EAM (force field) predicts that intermetallic Ta2Fe3Ni in R-3m, rhombohedral has a volume per atom of 13.0 Å3/atom.
DFT (PBEsol) predicts that Sc2GaS in C2/m has a volume per atom of 18.5 Å3/atom.
MS0 predicts that TiNb2Cr in P4/mmm has a volume per atom of 16.1 Å3/atom.
PBE0 predicts that In4GaAsSb4 in Imm2, orthorhombic (under 3 GPa pressure) has a volume per atom of 30.6 Å3/atom.
PET-OMAD-S (machine-learned potential) predicts that Na2ZnSiS4 in I-4, tetragonal has a volume per atom of 21.7 Å3/atom.
r2SCAN+SOC gives GeSn2 in P3m1, trigonal a volume per atom of 31.1 Å3/atom.
BEEF-vdW gives K6B2AsP3 in P1, triclinic a volume per atom of 30.8 Å3/atom.
MACE-MPA-0 (machine-learned potential) gives BeCd3SeTe3 in Amm2 a volume per atom of 31.1 Å3/atom.
Experimentally, unstrained WO3 (P21/c) has a volume of 13.24 Å³/atom (diffraction). MACE-MPA-0 (machine-learned potential) predicts that tungsten trioxide (WO3) in P-42_1m, tetragonal (-1.5% equibiaxial strain in (001)) has a volume per atom of 14.2 Å3/atom.
HSE06 hybrid DFT gives In2Si2S3O3 in P1, triclinic (+2% uniaxial deformation along [001]) a volume per atom of 17.4 Å3/atom.
DFT-LDA gives intermetallic Zr2TiNi in P4/mmm, tetragonal a volume per atom of 17.0 Å3/atom.
rigid-ion Morse (force field) predicts that magnesium orthotitanate (Mg2TiO4) in P-3m1, trigonal has a volume per atom of 11.8 Å3/atom.
HSE06 hybrid DFT predicts that La2Ag2O5 (lanthanum silver oxide) in C2/m, monoclinic (-3% equibiaxial strain in (100)) has a volume per atom of 14.7 Å3/atom.
DFT-LDA gives InB2N2P in I-4m2 a volume per atom of 10.4 Å3/atom.
N12 predicts that CaAuB (calcium gold boride) in P-6m2, hexagonal has a volume per atom of 17.6 Å3/atom.
HSE06+D3 predicts that H5NCl2 in Imm2, orthorhombic has a volume per atom of 13.9 Å3/atom.
DFT (PBEsol) gives half-Heusler TiRhSb in F-43m a volume per atom of 18.6 Å3/atom.
DFT (PBEsol) gives GaAlB2N4 in Amm2, orthorhombic (+0.8% equibiaxial strain in (001)) a volume per atom of 8.3 Å3/atom.
Measurements on RuAl (Pm-3m) find a volume of 13.39 Å³/atom (diffraction). DFT (PBEsol) predicts that ruthenium aluminide (RuAl) in P2/m, monoclinic has a volume per atom of 13.6 Å3/atom.
In experiments on InS (Pnnm), the volume is 23.29 Å³/atom (diffraction). rev-vdW-DF2 predicts that indium monosulfide (InS) in R-3m, rhombohedral has a volume per atom of 26.8 Å3/atom.
DFT (PBEsol) predicts that MgSnAsP in I2_12_12_1, orthorhombic has a volume per atom of 26.1 Å3/atom.
In the lab, AgPb2Br5 (C2/c) shows a volume of 29.22 Å³/atom (diffraction). r2SCAN meta-GGA predicts that AgPb2Br5 (silver lead bromide) in C2/c, monoclinic has a volume per atom of 29.8 Å3/atom.
r2SCAN meta-GGA predicts that intermetallic GaCu3 in Pm-3m, cubic has a volume per atom of 12.1 Å3/atom.
r2SCAN meta-GGA gives InGa4Sb5 (indium gallium antimonide) in R3m, rhombohedral (-1.2% equibiaxial strain in (0001)) a volume per atom of 29.5 Å3/atom.
rVV10 gives PbAt2 in P6_3mc, hexagonal a volume per atom of 45.1 Å3/atom.
r2SCAN meta-GGA gives ZnSiAsSb in Cc, monoclinic a volume per atom of 24.3 Å3/atom.
DFT-LDA gives intermetallic KMgBi in P4/nmm, tetragonal (under 8 GPa pressure) a volume per atom of 25.9 Å3/atom.
MACE-MPA-0 (machine-learned potential) gives Li2NaInCl6 in R3 a volume per atom of 22.8 Å3/atom.
DFT (PBEsol) predicts that SrCaSb4 (strontium calcium antimonide) in P-1, triclinic has a volume per atom of 28.9 Å3/atom.
rVV10 gives AsSeBr in P21/m a volume per atom of 27.3 Å3/atom.
PET-OMat-S (machine-learned potential) predicts that CaEu3Sn8 in P-3m1 has a volume per atom of 31.1 Å3/atom.
r2SCAN meta-GGA gives Ga4BP4Sb in R3m, rhombohedral (under 3 GPa pressure) a volume per atom of 19.4 Å3/atom.